DFT results

* alpha-N4Si3 in No. 159: PBEsol average volume per atom 10.5 Å³/atom [measured: volume 10.49 Å³/atom (diffraction)]